First-principles data

With LDA+U, we obtain for TiBrCl in P4/nmm, #129 a maximum local spin moment of 1.667 μB.
Calculations on a 2D slab of NiClI with HSE yield a maximum local spin moment of 1.531 μB.
With LDA, we obtain for magnesium chromite in Cmc2_1, #36 (+1% [001] uniaxial strain) a maximum local spin moment of 2.620 μB. In the lab, unstrained MgCr2O4 (phase not stated) shows an ordered moment of 2.63 μB (for Cr, 4.2 K).
Calculations on a 2D slab of vanadium(IV) sulfide with r²SCAN yield a maximum local spin moment of 1.188 μB.
Calculations on Li4Co3OF8 in Cm (-2% biaxial strain in the (100) plane) with r²SCAN yield a maximum local spin moment of 2.617 μB, a total energy per atom referenced to zero strain of 4.654 meV/atom and an average in-plane stress (tensile positive) of -4.067 GPa.
Calculations on K3NaCo2F8 in P-3m1 with r²SCAN yield a maximum local spin moment of 2.690 μB.
With GGA-PBE, we obtain for silver chromium diselenide in R3m, #160 a maximum local spin moment of 2.799 μB. In experiments on it, the ordered moment is 2.58 μB (layered R3m, ordered Ag, for Cr, 1.5 K, neutron powder diffraction).
With HSE, we obtain for BaCaRuO4 in I4mm, #107 a maximum local spin moment of 1.134 μB.
With PBE+U, we obtain for Tl2MnSiO5 in P4/nmm a maximum local spin moment of 4.620 μB.
Calculations on NaCrSe2 in R-3m (+3% biaxial strain in the (0001) plane) with HSE yield a maximum local spin moment of 3.308 μB. In experiments on unstrained NaCrSe2 (R-3m), the ordered moment is 2.3 μB (for Cr, neutron diffraction).
Calculations on BaMn2Sb2 in I4/mmm, #139 with revTPSS yield a maximum local spin moment of 3.693 μB. When it is measured, the ordered moment is 3.83 μB (tetragonal ThCr2Si2-type, single crystal, for Mn, 6 K, single-crystal neutron diffraction).
With GGA-PBE, we obtain for La3Ni8Si6 in Fmmm, #69 a maximum local spin moment of 0.000 μB.